Computed values

SrPbBi2 [P4/mmm, #123]
functional: PET-OMAD-S (machine-learned potential)
arithmetic mean of the Voigt and Reuss shear moduli: 15.27 GPa
Young's modulus (Voigt–Reuss–Hill average): 40.84 GPa
elastic stiffness coefficient c11: 54.28 GPa
elastic stiffness coefficient c12: 37.32 GPa
elastic stiffness coefficient c13: 34.27 GPa
elastic stiffness coefficient c33: 56.42 GPa

PtNi7B4 [Cmm2]
functional: HSE
calculated energy band gap: 0.00 eV

CsTcF6 [R-3m, #166], under biaxial strain of +3% in the (0001) plane, other dimensions fixed
functional: r²SCAN
strain energy: 1.462 meV per atom
average of the two in-plane principal stresses (tension taken as positive): 0.828 GPa

AuGa4Sb [R-3m, #166], keeping the AuSn4Sb lattice
functional: r2SCAN+SOC
density of states N(E) averaged over approximately EF ± 0.2 eV: 0.433 states/eV per atom

LaCoZn3 [Pm-3m], at 5 GPa
functional: DFT-LDA
density of states N(E) averaged over approximately EF ± 0.2 eV: 0.763 states/eV per atom
maximum local spin moment: 0.000 μB

PuBr3, atomically thin sheet
functional: GGA-PBEsol
remark: doubtful
density of states N(E) averaged over approximately EF ± 0.2 eV: 2.160 states/eV per atom
spin polarisation near the Fermi level: 100 %

Co4PtPd2Ni3 [P4mm, #99], at p = 15 GPa
functional: GGA-PBEsol
V/N: 11.2 Å³/atom

BiFe2F9 [P321, #150], keeping the BiCo2F9 lattice
functional: GGA-PBEsol
maximum local spin moment: 4.173 μB

Cs3Au2Cl3IBr [I-4m2]
functional: GGA-PBEsol
V/N: 36.6 Å³/atom

TiSiC2 [P6_3mc, #186]
functional: PET-OMAD-S (machine-learned potential)
E_f: -0.09 eV per atom

TaPt2Se3Te3 [Cm, #8], at p = 2 GPa
functional: HISS
density of states N(E) averaged over approximately EF ± 0.2 eV: 0.378 states/eV per atom

Sc4SbTe2Se [I4/mmm, #139]
functional: MACE-MPA-0 (machine-learned potential)
V/N: 24.3 Å³/atom

Au4Ag4Pb [I4/mmm, #139]
functional: GGA-PBEsol
density of states N(E) averaged over approximately EF ± 0.2 eV: 0.276 states/eV per atom

MnFe3Pd3Ni [Pmm2, #25], (001) biaxial strain, ε = +2.4%
functional: SevenNet-l3i5 (machine-learned potential)
V/N: 13.6 Å³/atom

MnPt2Co [I4/mmm, #139]
functional: GGA-PBEsol
remark: not the ground state
net spin moment: 1.32 μ_B/atom

Co3Cu7 [Cm, #8]
functional: GGA-PBEsol
V/N: 11.1 Å³/atom

C4H12F4O2Se2Sn2 [P-1, #2], +2.4% uniaxial deformation along [100], cell otherwise fixed
functional: r2SCAN+D3(BJ)
remark: doubtful
CBM effective mass: 1.86 mₑ

Zr4Ti2MoBi [Amm2, #38]
functional: GGA-PBEsol
minimum optical phonon frequency ω_min at the Γ point (imaginary modes negative): 60.26 cm^-1

LiTiPtGa [F-43m, #216]
functional: GGA-PBEsol
real refractive index (193 nm): 1.081
193 nm extinction coefficient: 2.461
zero-frequency electronic refractive index (directional average): 4.498
linear birefringence (e-ray index minus o-ray index): 0.000

Fe2OTeCl2 [Pmmn], at 1 GPa
functional: HSE
net spin moment: 1.30 μ_B/atom

Al6N3As2P [Cm, #8]
functional: GGA-PBEsol
V/N: 15.2 Å³/atom

InGaSb2 [P3m1]
functional: GGA-PBEsol
arithmetic mean of the Voigt and Reuss shear moduli: 23.77 GPa
Young's modulus (Voigt–Reuss–Hill average): 60.82 GPa
elastic stiffness coefficient c11: 79.09 GPa
elastic stiffness coefficient c12: 31.94 GPa
elastic stiffness coefficient c13: 23.64 GPa
elastic stiffness coefficient c33: 97.70 GPa

LaNiSb [P6_3/mmc, #194]
functional: r²SCAN
E_f: -0.96 eV per atom

InAl2As3 [Imm2, #44], +2% axial strain in the [001] direction
functional: GGA-PBEsol
remark: doubtful
static dielectric constant ε0: 13.4

GeSb4Se7 [P-3m1]
functional: HSE
calculated energy band gap: 0.37 eV

MgSn2ZnTe4 [P2/m, #10]
functional: WC
V/N: 27.9 Å³/atom

Ca2MgCo2 [Immm, #71]
functional: BEEF-vdW
net spin moment: 0.31 μ_B/atom

chalcopyrite MgSiP2 [I-42d], -0.5% uniaxial strain along [100]
functional: WC
calculated energy band gap: 1.23 eV
expt.: unstrained MgSiP2 (chalcopyrite, I-42d): band gap 2.34 eV (UV-vis-NIR transmittance)

In6Al3GaP10 [Pm, #6], under biaxial strain of -4.5% in the (100) plane, other dimensions fixed
functional: r²SCAN
hole conductivity effective mass (directional harmonic mean): 0.288 mₑ
strain energy: 61.48 meV per atom
average of the two in-plane principal stresses (tension taken as positive): -10.13 GPa

Ag2UF6 [P-62m, #189]
functional: GGA-PBEsol
E_f: -2.32 eV per atom

Rh2Mg3 [P-3m1], on the lattice of Rh2In3
functional: HSE12s
density of states N(E) averaged over approximately EF ± 0.2 eV: 0.264 states/eV per atom

CaZnGe [P6_3/mmc, #194]
functional: GGA-PBEsol
E_f: -0.56 eV per atom